MACE-MPA-0 (machine-learned potential) predicts that Pd2Ni5 (R-3m) has an elastic constant C44 of 76.49 GPa and a Poisson's ratio (Hill average) of 0.314.
HSE06 hybrid DFT predicts that AlB2P2Sb (P3m1) has a calculated band gap of 1.0 eV.
HSE06 hybrid DFT predicts that the CaPdMnGe2(100) surface (I-4m2) (film 6.2 angstroms in thickness) has a calculated band gap of 0.0 eV.
r2SCAN meta-GGA predicts that Si substituting for Pt in L12 TiPt3 (Pm-3m) (1 in 24) has a substitution energy of 1.7 eV.
DFT (PBEsol) predicts that the TiTa2Ru4Al(110) surface (P4/mmm) (film 4.4 angstroms in thickness) has a density of states within about 0.2 eV of the Fermi level of 0.736 states/eV per atom.
DFT (PBEsol) predicts that the neutral V_Ta defect in Mg2TaAlB8 (P6/mmm) (periodic cell with 48 atoms) has a density of states within about 0.4 eV of the Fermi level of 0.146 states/eV per atom.
HISS gives B substituting for Sn in alpha-PbO2-type SnO2 (Pbcn) (1 in 8) a calculated widest gap near the Fermi level of 3.452 eV, a calculated gap between filled and empty levels of 3.452 eV, a net spin moment of the cell of 1 μB and a largest spin moment on one atom of 0.827 μB. In the lab, SnO2 (Pbcn) shows a band gap of 3.74 eV (film, optical transmission).
HSE06+D3(BJ) gives 1T-PtS2 (P-3m1) a shear modulus (Hill average) of 54.26 GPa, a Young's modulus (Hill average) of 127.9 GPa, an elastic constant C11 of 266.3 GPa, an elastic constant C12 of 72.81 GPa, an elastic constant C13 of 36.12 GPa and an elastic constant C33 of 37.20 GPa.
DSH predicts that the S_Cl defect in BaVO3Cl (Pnma) (substitution level 1/8) has a calculated widest gap near the Fermi level of 3.369 eV, a calculated gap between filled and empty levels of 3.369 eV, a net spin moment of the cell of 1 μB and a largest spin moment on one atom of 0.792 μB.
HSE06 hybrid DFT predicts that the Sc4PdZnGa2(11-20) surface (R-3m) (film 9.3 angstroms in thickness) has a density of states within about 0.2 eV of the Fermi level of 0.557 states/eV per atom.
HSE06 hybrid DFT gives a neutral Bi-on-Mg antisite in Mg3Rh3Bi (R-3m) (28-atom cell) a density of states within about 0.4 eV of the Fermi level of 0.407 states/eV per atom.
HSE06 hybrid DFT predicts that Sc6SnPbS (P3m1) has a calculated band gap of 0.0 eV.
rVV10 gives Hf3Ti2S2Se8 (C2/m) a formation energy of -1.3 eV/atom.
DFT (PBEsol) gives the (001) surface of ScFe4Si2 (P42/mnm) (9.3 Å film) a net magnetic moment of 0.8 μB/atom.
rSCAN gives Ti3Ru2NiGa2Al (Amm2) (remark: doubtful: it includes the strain energy of another functional's geometry) a formation energy of -0.6 eV/atom.
HSE06 hybrid DFT gives the neutral V_Te defect (site 1 of 3) in Zn4STe3 (P1) (periodic cell with 32 atoms) a calculated widest gap near the Fermi level of 1.759 eV and a calculated gap between filled and empty levels of 1.759 eV.
DFT-LDA predicts that ZnPb3Se4 (Pm-3m) has a calculated band gap of 0.0 eV.
r2SCAN+SOC predicts that Zn substituting for Al in V2Rh9Al (P4/mmm) (1 in 4) has a density of states within about 0.4 eV of the Fermi level of 0.777 states/eV per atom.
r2SCAN+SOC gives the B2 ScPt(110) surface (Pm-3m) (film 11.5 angstroms in thickness) a density of states within about 0.2 eV of the Fermi level of 0.515 states/eV per atom.
optPBE-vdW predicts that the ZrPt2Si2(100) surface (P4/nmm) (film 3.9 angstroms in thickness) (remark: doubtful) has a density of states within about 0.2 eV of the Fermi level of 0.720 states/eV per atom.
EAM (force field) predicts that the (001) surface of Fe3Ni2 (Pmna) (11.3 Å film) has a surface energy of 1.9 J/m2.
HSE12s predicts that a slab cut parallel to the (100) plane of Zr2ZnAl (thickness ≈ 11 Å, indexed as {110} in the underlying tetragonal cell) has a calculated band gap of 0.0 eV.
PBEsol+D3 predicts that the Al2B2P3As(11-20) surface (P3m1) (film 5.3 angstroms in thickness) has an electron affinity of 4.7 eV.
r2SCAN+D4 predicts that the As_O defect (site 1 of 3) in NaH3N2C2O3 (P21/m) (substitution level 1/12) has a net spin moment of the cell of 1 μB and a largest spin moment on one atom of 0.238 μB.